DFT results

We ran HSE06 on chalcopyrite GeP2Zn (temperature: 300, grain: 20) and found that its κL,c (300 K, BTE, HSE06) is 42.05 W/(m K). When GeP2Zn (I-42d) is measured, the thermal conductivity is 36 W/(m K) (along c, 300 K). We ran r2SCAN+rVV10 on the (331) surface of Mg4Te3Se (P-43m) and found that its surface energy γ is 0.61 J m-2. We ran r2SCAN on the tetragonal MnMo5 (110) surface (P4/mmm, #123) and found that its surface energy γ is 2.77 J m-2. We ran PBEsol, with the gap widened to HSE06's on ZrCuSiAs-type AsLaOZn and found that its high-frequency dielectric constant with the band gap corrected to the HSE06 value is 8.9 and its total (electronic + ionic) dielectric constant with the gap shifted to that of HSE06 is 26.4. We ran r2SCAN on orthorhombic AsCuSe (Pmn2_1, #31) and found that its bulk modulus is 80 GPa. When hexagonal BaCd4Th (P6/mmm, #191) is calculated with r2SCAN, the volume is 30.1 A^3/atom. When orthorhombic AlNOZn (Pca2_1, #29) is calculated with r2SCAN, the volume is 11.0 A^3/atom. When Tc2Fe3Si (I41/amd) is calculated with r2SCAN, the integrated solar absorptance A_sol of an optically flat surface is 38 %, the daylight transmittance at a film thickness of 200 nm is 0.00 %, the LSPR quality factor −ε′/ε″ (λ = 555 nm) is 0.00 and the reflectance (555 nm) is 60 %.